Calculated properties

When MnFePtNi in Pmmm (+1.6% uniaxial strain along [100]) is calculated with SevenNet-l3i5 (machine-learned potential), the cell volume per atom is 12.7 Å³/atom.

We ran PET-MAD-S 1.6 (machine-learned potential) on L12 scandium trialuminide (8 GPa) and found that its cell volume per atom is 15.9 Å³/atom.

When ordered Mg₀.₂₅Zn₀.₇₅O in Cc (biaxially strained by -1% in the (001) plane) is calculated with HSE06@PBE, the calculated lowest direct bandgap is 3.157 eV. Measurements on Mg0.25Zn0.75O (alloy, wurtzite, P63mc) find a band gap of 3.8 eV (film, 300 K, optical absorption).

When BaSrRu₂O₆ in P4/mmm (biaxially strained by -1% in the (100) plane) is calculated with PBEsol, the cell volume per atom is 12.2 Å³/atom.

When WMo3Se8 in Pmm2 is calculated with GLLB-SC, the calculated lowest direct bandgap is 1.534 eV.

We ran HSE06@PBE on monoclinic HfO2 in P21/c (-0.5% biaxial strain in the (010) plane) and found that its calculated lowest direct bandgap is 5.972 eV. Experiment gives unstrained HfO2 (monoclinic, P21/c) a smallest direct gap of 5.61 eV (powder, 300 K, diffuse reflectance).

When RhCo in P6̄m2 is calculated with LDA, the density of states within about 0.2 eV of the Fermi energy is 1.586 states/eV per atom, the ⟨vF⟩ is 2.855 10⁵ m/s, the spin polarization near the Fermi level is 19.90 % and the largest local magnetic moment (spin contribution) is 1.485 μ_B.

When ordered HgS₀.₅Se₀.₅ in P3m1 (biaxially strained by +2.4% in the (0001) plane) is calculated with PBE, the ε⊥ (normal to the (0001) plane) is -1.864 %.

When TiV2Co6Ni3 in R-3m is calculated with PBE, the magnetic moment is 0.29 μB/atom.

We ran revPBE on WFe in Cmmm (uniaxial strain ∥ [001]: +2%, transverse dimensions constant) and found that its density of states within about 0.4 eV of the Fermi energy is 0.734 states/eV per atom and its largest local magnetic moment (spin contribution) is 2.133 μ_B.

When Ba4GaTaO8 in C2/m is calculated with HSE06@PBE, the calculated bandgap is 4.94 eV.

When an isolated sheet of Sn₃Se₅S (-1% equibiaxial in-plane strain) is calculated with PBE (remark: doubtful), the ionization energy is 6.08 eV.

When Fe₂Co₄TlGa in R3̄m is calculated with PBE, the largest local magnetic moment (spin contribution) is 2.794 μ_B.

When NiCu8Sb3 in I-4m2 (+1% uniaxial strain along [001]) is calculated with PBEsol, the density of states within about 0.4 eV of the Fermi energy is 0.375 states/eV per atom, the E_strain is 0.363 meV per atom and the σ_uniaxial (tensile > 0) is 1.115 GPa.

When LaLi₂ in P6/mmm is calculated with PBE, the θD from the mean sound velocity is 211.2 K.

We ran LDA on niobia in Pmmn (remark: doubtful: it includes the strain energy of another functional's geometry) and found that its ΔE (vs. I4/mmm phase) is -166.5 meV per atom.

When Ge₂SbInTe₅ in P3m1 (biaxially strained by -1.2% in the (0001) plane) is calculated with r2SCAN+rVV10, the cell volume per atom is 29.3 Å³/atom.

When LiCaMg₂ in P4/mmm (biaxially strained by +1.2% in the (001) plane) is calculated with PBE, the cell length a is 3.658 Å, the c-axis length is 7.846 Å, the crystallographic density Dx is 1.512 g/cm^3, the average nearest-neighbour interatomic distance is 3.151 Å, the shortest Ca–neighbor distance in the first coordination shell is 3.476 Å and the first-shell Ca bond distance (max.) is 3.923 Å.

We ran LDA on TaNbCN in R3̄m (38% unlike-species pairs, R3̄m ordering) (remark: doubtful: it includes the strain energy of another functional's geometry) and found that its E − E(R3̄m order, 25% unlike pairs) is -2.921 meV per atom.

When ordered InSe₀.₂₅S₀.₇₅ in P3m1 is calculated with PBE+D3(BJ), the electron effective mass m* is 0.12 mₑ.

When Cd₂InGa₃O₈ in R3̄m (biaxially strained by -1.2% in the (0001) plane) is calculated with HSE06@PBE, the calculated bandgap is 2.89 eV.

When Sc₂In in P6₃/mmc (biaxially strained by +0.5% in the (112̄0) plane) is calculated with PBEsol, the cell volume per atom is 22.4 Å³/atom.

We ran r2SCAN+D3(BJ) on Na₅FBr₄ in I4/mmm and found that its calculated lowest direct bandgap is 4.103 eV.

We ran optB88-vdW on InSnPBr in R3m and found that its density of states within about 0.2 eV of the Fermi energy is 0.461 states/eV per atom, its ⟨vF⟩ is 4.665 10⁵ m/s, its arithmetic mean of the Voigt and Reuss shear moduli is 12.47 GPa, its E_Hill is 32.75 GPa, its elastic stiffness constant C11 is 53.52 GPa and its elastic stiffness constant C12 is 17.37 GPa.

We ran PET-OMat-S+D3(BJ) (machine-learned potential) on bismuth(III) telluride in R3̄m and found that its cell volume per atom is 33.8 Å³/atom. Measurements on it find a volume of 33.87 Å³/atom (diffraction).

When KNaPdH₄ in I4̄m2 is calculated with PET-OMAD-S (machine-learned potential), the arithmetic mean of the Voigt and Reuss shear moduli is 8.62 GPa, the E_Hill is 22.37 GPa, the elastic stiffness constant C11 is 29.98 GPa, the elastic stiffness constant C12 is 15.25 GPa, the elastic stiffness constant C13 is 8.44 GPa and the elastic stiffness constant C33 is 41.68 GPa.

We ran PBE on ordered Cd₀.₅Hg₀.₅S in P3m1 and found that its arithmetic mean of the Voigt and Reuss shear moduli is 16.35 GPa, its E_Hill is 44.37 GPa, its elastic stiffness constant C11 is 75.52 GPa, its elastic stiffness constant C12 is 43.94 GPa and its elastic stiffness constant C13 is 35.51 GPa.

When Cs₂FCl in R3̄m (+2.4% equibiaxial strain in (0001), other strain components zero) is calculated with r2SCAN, the calculated lowest direct bandgap is 5.508 eV.

We ran SevenNet-0 (machine-learned potential) on Ba2TiTaO6 in P4/mmm (+2.25% shear strain between [100] and [001]) (remark: without LO-TO splitting) and found that its highest phonon wavenumber at q = 0 (without LO–TO splitting) is 475 cm⁻¹.

We ran CHGNet 0.3.0 (machine-learned potential) on PdCd in P6̄m2 and found that its incompressibility is 106 GPa.

When Fe₂Co₃PtNi₆ in Pm (biaxially strained by -1% in the (010) plane) is calculated with SevenNet-0 (machine-learned potential), the E_strain is 1.211 meV per atom and the direction-averaged in-plane stress σip (positive for tension) is -1.732 GPa.

When In₂Ga₅N₂Sb₅ in Cm is calculated with PET-OMAD-S (machine-learned potential) (remark: doubtful: it relaxed to a cell whose proportions differ from the given one's by over 8%), the min. optical phonon freq. at Γ (imag. as negative) is 18.13 cm⁻¹.